DFT results

Task: estimate the DFT (r2SCAN) result for Li2YAlSeS3 in Pm.
Answer: total (electronic + ionic) dielectric constant 22.4

Task: estimate the DD-r²SCANH result for CdHg2ZnS4 in Cm.
Answer: calculated energy band gap 1.49 eV

Q: What does DFT-PBEsol give for CdInPS in R3m (+2.4% uniaxial strain along [0001], other dimensions held)?
A: The calculated energy band gap is 0.50 eV.

Task: estimate the DFT (r2SCAN) result for GaInAu$_{2}$O$_{4}$ in Pmma, No. 51.
Answer: frequency of the lowest Γ-point optical mode (negative values denote imaginary frequencies) 38.83 cm⁻¹, lattice thermal conductivity (κ$_{xx}$ + κ$_{yy}$ + κ$_{zz}$)/3 at 300 K 12.35 W/(m·K) and κ$_{l}$,avg (300 K, no isotope scattering) 12.37 W/(m·K)

Task: estimate the r²SCAN+SOC result for AgPt$_{2}$Nb in P4/mmm, No. 123.
Answer: atomic volume 16.4 A^3/atom

Task: estimate the DFT-PBEsol result for ordered Cd$_{0.75}$Zn$_{0.25}$O in P$\bar{4}$3m, No. 215 (remark: without LO-TO splitting).
Answer: maximum zone-center phonon frequency (no LO-TO splitting) 492 cm⁻¹

Q: What does PET-MAD-S 1.6 (machine-learned potential) give for AlGa$_{2}$ZnBa in I$\bar{4}$m2, No. 119 (uniaxially strained by -1% along [001]) (remark: without LO-TO splitting)?
A: The maximum zone-center phonon frequency (no LO-TO splitting) is 258 cm⁻¹.

Task: estimate the vdW-DF2 result for SnSrTeO$_{6}$ in P312, No. 149.
Answer: K$_{0}$ 84 GPa

Task: estimate the PET-OMAD-S+D3(BJ) (machine-learned potential) result for Al$_{2}$InYN$_{4}$ in I$\bar{4}$, No. 82 (biaxial ε$_{∥}$ = +4.5%, (001) plane).
Answer: atomic volume 12.9 A^3/atom

Q: What does DFT (r2SCAN) give for AlRh$_{2}$W in P4/mmm, No. 123?
A: The formation energy per atom is -0.64 eV/atom.

Q: What does PET-OMat-S (machine-learned potential) give for ordered W$_{0.5}$Mo$_{2.5}$Pt in P$\bar{4}$m2, No. 115?
A: The elastic tensor component C$_{44}$ is 54.74 GPa, the isotropic Poisson ratio (VRH) is 0.362, the polycrystalline longitudinal sound velocity is 5.047 km s⁻¹, the transverse sound velocity v$_{t}$ of the polycrystalline aggregate is 2.346 km s⁻¹ and the elastic Debye temperature θ$_{D}$ is 314.0 K.

Q: What does DFT (r2SCAN) give for BaAuNaTeSe in P2, No. 3 (uniaxially strained by -0.8% along [010])?
A: The distance from Na to its farthest first-shell neighbor is 3.346 angstrom and the mean transverse normal strain is 0.322 %.

Q: What does DFT (r2SCAN) give for ThAg$_{2}$Na$_{2}$S$_{4}$ in C2/m, No. 12 (remark: without LO-TO splitting)?
A: The maximum zone-center phonon frequency (no LO-TO splitting) is 291 cm⁻¹.

Q: What does DFT (LDA) give for chalcopyrite GaCuSe$_{2}$ (biaxial ε$_{∥}$ = +2.25%, (110) plane) (remark: without LO-TO splitting)?
A: The maximum zone-center phonon frequency (no LO-TO splitting) is 242 cm⁻¹.
Experimentally, unstrained GaCuSe2 (I-42d) has a highest zone-centre phonon of 257 cm⁻¹ (polarised infrared reflectivity).

Q: What does MACE-MPA-0 (machine-learned potential) give for LiNaH$_{4}$O$_{2}$BrI in Pm, No. 6?
A: The maximum zone-centre phonon frequency ω$_{max}$ of the modelled cell is 3379 cm⁻¹.

Q: What does DFT (r2SCAN) give for MgBeGe2As4 in I-4 (on the lattice of MgBeSi2As4)?
A: The frequency of the lowest Γ-point optical mode (negative values denote imaginary frequencies) is 80.94 cm⁻¹.